With HSE06 hybrid DFT, we obtain for InS3 (space group C2) a formation energy from the elements of -0.33 eV per atom.
With r2SCAN+rVV10, we obtain for Rh2SbTe2 (space group P63/mmc) a net spin moment of 0.00 Bohr magnetons per atom.
Calculations on ThPt2Ge2 (space group P4/nmm) with r2SCAN meta-GGA yield a cell volume per atom of 19.1 Å3/atom.
Calculations on bismuth telluride chloride (BiTeCl) (space group P63mc) with r2SCAN+D4 yield a formation energy from the elements of -0.71 eV per atom. Experiment gives it a formation enthalpy of -165.2 kJ/mol (298 K, from decomposition vapour pressure data).
Calculations on γ-gallium(II) selenide (space group R3m) with DD-RSH-CAM with spin-orbit coupling yield a calculated Eg of 2.18 eV. When GaSe (R3m) is measured, the band gap is 2.0 eV.
With r2SCAN meta-GGA, we obtain for barium tellurite (BaTeO3) (space group P21/m) an electronic contribution to the dielectric constant of 3.72.
With HSE06 hybrid DFT, we obtain for Rb2Pd3S4 (space group Fddd) a net spin moment of 0.00 Bohr magnetons per atom.
With r2SCAN with spin-orbit coupling, by independent particles and with the shift to HSE06's gap, we obtain for Hg6(PF6)Te4F3 (space group R3) (gap: HSE06, wavelength: 589, thickness: 500) a difference in optical absorption threshold between polarizations including spin-orbit interaction of 0.00 eV, an α at 589 nm with spin–orbit interaction of 0.00 per μm, an IPA optical dielectric constant including spin-orbit interaction of 3.99 and a Vd (with SOC) of 10.8.
With r2SCAN+rVV10, we obtain for ZrIrSn (space group P-62m) a theoretical density of 11.66 g cm⁻³, a ΔE vs. competing phases of 19 meV atom⁻¹, a crystal binding energy relative to isolated atoms of 6.51 eV per atom and an electronic density of states at the Fermi level N(EF) of 0.15 per eV per atom.
With DFT (PBEsol), we obtain for lithium fluoroborate (LiBF4) (space group I41/amd) a net spin moment of 0.00 Bohr magnetons per atom.
With r2SCAN meta-GGA, we obtain for Li2Pb (space group I4/mmm) a cell volume per atom of 19.8 Å3/atom.
With r2SCAN meta-GGA, we obtain for BeGeO3 (space group Cc) a net spin moment of 0.00 Bohr magnetons per atom.